DFT results

We ran r²SCAN on Y2C electride and found that its V/N is 23.2 A^3/atom. Measurements on it find a volume of 22.71 Å³/atom (diffraction).

We ran r²SCAN on a neutral Zn vacancy defect in CoPd6Zn (P4/mmm) (cell size N_atoms = 32) and found that its average outward movement of the atoms coordinating the defect site is -0.011 Å and its greatest distance moved by any host atom is 0.017 Å.

When a neutral Al-on-P antisite (site 1 of 3) in Ga6Al2P3As5 (Pm) (cell size N_atoms = 32) is calculated with LDA, the maximum site-projected spin moment is 0.000 Bohr magnetons.

When Sb2SSeTe (Cm) is calculated with r²SCAN+D3(BJ), the ΔE_f is -0.21 eV per atom.

When a S substitutional on O (next to 1 Mn and 2 Ti) in TiMnO4 (P2_1/c) (substituted fraction x = 1/24) is calculated with HSE, the theoretical widest DOS gap near the Fermi level E_F is 1.121 eV, the theoretical electronic gap between occupied and empty levels is 1.121 eV, the net spin magnetic moment per cell is 0.000 Bohr magnetons and the maximum site-projected spin moment is 2.733 Bohr magnetons.

We ran r²SCAN on a neutral Zr vacancy in CaHe2ZrF6 (Fm-3m) (40-atom cell) (remark: doubtful: the cell's symmetry or starting geometry may have kept it from a lower structure) and found that its maximum site-projected spin moment is 0.670 Bohr magnetons.

We ran r²SCAN on Pb4Mg2Ge2SeS7 (Fmm2) (remark: doubtful: the cell and its end members may not have kept one structure) and found that its E_mix (ref. Pb2MgGeS4 and Pb2MgGeSe4, both Pmm2) is 3.139 meV per atom.

When a (100)-oriented surface of MgHoSn (I4/mmm) (d_slab = 4.4 Å) is calculated with GGA-PBEsol (remark: doubtful), the electronic density of states near the Fermi level (within about 0.2 eV) is 2.956 states/eV per atom.

When PdCuZn2 (P4/mmm) is calculated with r²SCAN, the unit-cell edge length a is 3.850 Å and the lattice constant c is 3.585 Å.

When the (100) surface of Sr2TiO3F2 (P4/nmm) (7.5 Å film) is calculated with BEEF-vdW, the E_vac − E_VBM is 5.93 eV.

We ran HSE on a N substitutional on C in V3Al2C (P4_132) (substituted fraction x = 1/4) and found that its energy of substitution is -1.21 eV.

We ran LDA on a P substitutional on C in Si3C (P-6m2) (substituted fraction x = 1/8) and found that its electronic density of states near the Fermi level (within about 0.4 eV) is 0.166 states/eV per atom.

When a neutral Ca-on-Zn antisite (5-fold site) in Ca2Au4Zn3Sn (P-4m2) (cell size N_atoms = 30) is calculated with GGA-PBEsol, the electronic density of states near the Fermi level (within about 0.4 eV) is 0.397 states/eV per atom.

When a Si substitutional on As in Cu3As2O8 (P-1) (substituted fraction x = 1/4) is calculated with GGA-PBEsol (remark: not the ground state; doubtful: the moment doesn't fit the electron count, so bands are partly filled on this k-mesh), the electronic density of states near the Fermi level (within about 0.4 eV) is 0.267 states/eV per atom, the spin polarization near E_F is 6.93 %, the net spin magnetic moment per cell is 0.592 Bohr magnetons and the maximum site-projected spin moment is 0.528 Bohr magnetons.

When a (010)-oriented surface of Hf2TiMoN2 (Amm2) (d_slab = 11.2 Å) is calculated with TM, the electronic density of states near the Fermi level (within about 0.2 eV) is 0.639 states/eV per atom.

We ran HSE on Mg2Ge2PSb3 (C2) and found that its arithmetic mean of the Voigt and Reuss shear moduli is 24.09 GPa, its Young's modulus (Voigt–Reuss–Hill average) is 62.34 GPa, its Voigt-Reuss-Hill Poisson ratio ν_VRH is 0.294, its polycrystalline longitudinal elastic wave velocity v_l is 4.391 km s⁻¹, its S-wave velocity of the polycrystalline material is 2.371 km s⁻¹ and its Debye temperature derived from elastic moduli is 257.7 K.

When ScPdNiGa (F-43m) is calculated with GGA-PBEsol, the bulk modulus B is 146 GPa.

We ran PET-OMAD-S (machine-learned potential) on a neutral Ge vacancy (site 4 of 4) in SnGe4Se4Te (Cm) (30-atom cell, from the pure elements) and found that its formation enthalpy is 0.15 eV.

When Hf4Ti3C2N5 (R3m) is calculated with r²SCAN, the unit-cell edge length a is 3.153 Å and the lattice constant c is 53.59 Å.

We ran GGA-PBEsol on a (010)-oriented surface of RbGaP (C2/m) (d_slab = 5.9 Å) and found that its surface energy γ is 0.43 J/m2.

We ran MACE-MPA-0 (machine-learned potential) on Gd2Ni8SiGe (Immm) and found that its ΔE_f is -0.54 eV per atom.

When CuAlSSe (Cc) is calculated with HSE, the electron effective mass m* is 0.20 m0.

We ran HSE on a (010)-oriented surface of Ba2PtAuAl4 (Amm2) (d_slab = 6.4 Å) and found that its electronic density of states near the Fermi level (within about 0.2 eV) is 0.423 states/eV per atom.

When a Pb substitutional on Sn (8-fold site) in In5Ga2Sn4 (C2/m) (substituted fraction x = 1/12) is calculated with WC (remark: doubtful), the electronic density of states near the Fermi level (within about 0.4 eV) is 0.452 states/eV per atom.